Q: What does PET-OMat-S (machine-learned potential) give for GaAl2P2As (Imm2)?
A: The Hill shear modulus is 44.66 GPa and the Hill-averaged Young's modulus is 111.6 GPa.

Task: estimate the MACE-MPA-0+D3(BJ) (machine-learned potential) result for Bi3SbS6 (R-3m).
Answer: Hill shear modulus 16.65 GPa, Hill-averaged Young's modulus 42.28 GPa, c11 74.55 GPa, c12 25.95 GPa, c13 19.53 GPa and c33 29.21 GPa

Q: What does DFT-PBE give for ordered Sn0.5Ge0.5 (F-43m)?
A: The Hill shear modulus is 28.78 GPa, the Hill-averaged Young's modulus is 70.51 GPa, the c11 is 70.68 GPa, the c12 is 28.74 GPa, the c44 is 35.59 GPa and the Poisson's ratio (Hill) is 0.225.

Task: estimate the MACE-MPA-0 (machine-learned potential) result for copper gallium oxide (CuGaO2) (R3m).
Answer: Hill shear modulus 24.99 GPa, Hill-averaged Young's modulus 69.01 GPa, c11 188.2 GPa, c12 128.9 GPa, c13 63.63 GPa and c33 89.71 GPa

Q: What does rigid-ion Morse (force field) give for BaSrZrSnO6 (P42/m) (remark: doubtful)?
A: The Hill shear modulus is 93.75 GPa, the Hill-averaged Young's modulus is 236.6 GPa, the c11 is 289.4 GPa, the c12 is 118.7 GPa, the c13 is 89.34 GPa and the c33 is 318.5 GPa.

Task: estimate the MACE-MPA-0 (machine-learned potential) result for Ta4Ru2N3 (C2/m).
Answer: Hill shear modulus 90.25 GPa, Hill-averaged Young's modulus 240.1 GPa, Poisson's ratio (Hill) 0.330, longitudinal wave velocity of the polycrystalline aggregate 5.028 km/s, speed of sound (shear waves, polycrystal) 2.533 km/s and θ_D from elastic constants 362.5 K

Task: estimate the PET-OMat-S (machine-learned potential) result for zinc-blende GaSb (F-43m).
Answer: Hill shear modulus 29.90 GPa, Hill-averaged Young's modulus 73.63 GPa, c11 73.91 GPa, c12 31.56 GPa, c44 37.68 GPa and Poisson's ratio (Hill) 0.231
In the lab, it shows a shear modulus of 35.4 GPa (zincblende, isotropic polycrystal average), a Young's modulus of 85 GPa (polycrystal, 298 K), a C11 of 88.87 GPa (single crystal, 293 K, ultrasonic), a C12 of 40.4 GPa (ZnS type, single crystal, adiabatic), a C44 of 43.2 GPa (zinc blende, 300 K) and a Poisson's ratio of 0.3 (sphalerite).

Q: What does PET-OMAD-S+D3(BJ) (machine-learned potential) give for PbSi5C6 (Cm)?
A: The Hill shear modulus is 131.7 GPa and the Hill-averaged Young's modulus is 322.6 GPa.

Q: What does SevenNet-l3i5 (machine-learned potential) give for cadmium selenide (CdSe) (Fm-3m)?
A: The Hill shear modulus is 27.13 GPa, the Hill-averaged Young's modulus is 71.39 GPa, the c11 is 102.6 GPa, the c12 is 45.59 GPa, the c44 is 26.23 GPa and the Poisson's ratio (Hill) is 0.316.
Experimentally, CdSe (P63mc) has a shear modulus of 15.3 GPa, a Young's modulus of 42 GPa and a Poisson's ratio of 0.38 (polycrystal, 295 K, from pulse-echo speeds of sound).

Task: estimate the MACE-MPA-0 (machine-learned potential) result for FeCo2PdNi4 (P-4m2).
Answer: Hill shear modulus 95.41 GPa, Hill-averaged Young's modulus 246.0 GPa, c11 275.9 GPa, c12 149.4 GPa, c13 155.6 GPa and c33 278.2 GPa

Q: What does DFT-PBEsol give for ordered Cd0.5Zn0.5Ga2O4 (F-43m)?
A: The Hill shear modulus is 64.48 GPa, the Hill-averaged Young's modulus is 172.6 GPa, the c11 is 229.9 GPa, the c12 is 152.4 GPa and the c44 is 90.65 GPa.

Task: estimate the PET-OMat-S (machine-learned potential) result for Rb2SrPbBr6 (P21/c).
Answer: Hill shear modulus 6.28 GPa and Hill-averaged Young's modulus 16.65 GPa

Q: What does EAM (force field) give for Fe2Co3Ag3 (Pmmm)?
A: The Hill shear modulus is 48.98 GPa and the Hill-averaged Young's modulus is 131.6 GPa.

Task: estimate the DFT-PBE result for rutile-type silica.
Answer: Hill shear modulus 201.7 GPa, Hill-averaged Young's modulus 484.5 GPa, c11 391.7 GPa, c12 164.4 GPa and c13 176.4 GPa
When it is measured, the shear modulus is 220 GPa (stishovite, 298 K, Voigt-Reuss-Hill average), the Young's modulus is 536.2 GPa (single crystal, Hill average of measured single-crystal constants), the C11 is 455 GPa (single crystal, Brillouin scattering), the C12 is 211 GPa (stishovite (rutile structure), 298 K) and the C13 is 203 GPa (stishovite (rutile structure), 298 K).

Task: estimate the MACE-MPA-0 (machine-learned potential) result for CsCl-type PdMg (Pm-3m).
Answer: Hill shear modulus 33.87 GPa, Hill-averaged Young's modulus 89.99 GPa, c11 109.0 GPa, c12 76.72 GPa, c44 55.38 GPa and Poisson's ratio (Hill) 0.329

Task: estimate the SevenNet-l3i5+D3(BJ) (machine-learned potential) result for rock-salt zinc oxide.
Answer: Hill shear modulus 66.09 GPa, Hill-averaged Young's modulus 176.6 GPa and relative energy vs. the wurtzite polymorph 95.47 meV/atom
When ZnO (P63mc) is measured, the Young's modulus is 123 GPa (298 K, isotropic average from single-crystal elastic constants). When ZnO (zincite, P63mc) is measured, the shear modulus is 46.3 GPa (298 K, isotropic average, constant electric field).